InNbC2 [P6_3mc] (-1.2% biaxial strain in the (11-20) plane) was studied in PET-OMat-S (machine-learned potential), where its volume per atom equals 16 A^3/atom. Within PBEsol, PtAg3 [Pm-3m] is found to have a volume per atom of 16 A^3/atom. Tm2Ni12As7 [P-6] was studied in PBE, where its volume per atom equals 14 A^3/atom. Within SevenNet-0 (machine-learned potential), TiSi3O8 [C2] is found to have a volume per atom of 18 A^3/atom. Pd [Fm-3m] (at 3 GPa) was studied in PBE, where its volume per atom equals 15 A^3/atom. As measured, Pd (Fm-3m) at ambient pressure has a volume of 14.71 Å³/atom (diffraction). Within CHGNet 0.3.0 (machine-learned potential), Fe5Co2MnNi2 [P4/mmm] (-2% uniaxial strain along [100]) is found to have a volume per atom of 11 A^3/atom. Within PBE+U, NiSO3 [Pnma] is found to have a volume per atom of 11 A^3/atom. Ge3Si [P-3m1] was studied in PBE, where its volume per atom equals 23 A^3/atom. Within PET-OMat-S (machine-learned potential), Ti2Co3Al3 [P-4m2] (+1.5% biaxial strain in the (001) plane) is found to have a volume per atom of 14 A^3/atom. Co4HfZrSi4 [P4/mmm] (+1.2% uniaxial strain along [110]) was studied in r2SCAN, where its volume per atom equals 13 A^3/atom. AlTaO4 [Pc] was studied in PBEsol, where its volume per atom equals 10 A^3/atom. When AlTaO4 (C2/m) is measured, the volume is 11.73 Å³/atom (diffraction). Within PBE+D3(BJ), MnReS4 [P-1] (-0.75% uniaxial strain along [001]) is found to have a volume per atom of 17 A^3/atom. GeSi2 [P3m1] was studied in r2SCAN, where its volume per atom equals 21 A^3/atom. Within PBE, WMoN2 [P3m1] is found to have a volume per atom of 12 A^3/atom. Ba2MnVO6 [P4/mmm] was studied in PBEsol, where its volume per atom equals 12 A^3/atom. Within PW91, HgZn2Sn3P6 [P-4m2] (+1% biaxial strain in the (110) plane) is found to have a volume per atom of 25 A^3/atom. ScInAl2O6 [P-3m1] was studied in MACE-MPA-0 (machine-learned potential), where its volume per atom equals 11 A^3/atom. WMoSe4 [P2_1/m] was studied in PBE+D3(BJ), where its volume per atom equals 20 A^3/atom. TmFeSn2 [Immm] was studied in PBE, where its volume per atom equals 22 A^3/atom. Within GFN1-xTB (tight binding), Ti2CN [Pmmm] (Pmmm order) is found to have a volume per atom of 10 A^3/atom. Within PBEsol, MgZn7O8 [Amm2] is found to have a volume per atom of 12 A^3/atom. stage-1 LiC6 (+3% biaxial strain in the (0001) plane) was studied in GFN1-xTB (tight binding), where its volume per atom equals 9 A^3/atom. CuGaO2 [P3m1] (at 4 GPa) was studied in PBE+D3, where its volume per atom equals 12 A^3/atom. As measured, CuGaO2 (R-3m) at ambient pressure has a volume of 11.32 Å³/atom (diffraction). Within PBEsol, FeRu [Pm-3m] (+2% biaxial strain in the (001) plane) is found to have a volume per atom of 13 A^3/atom.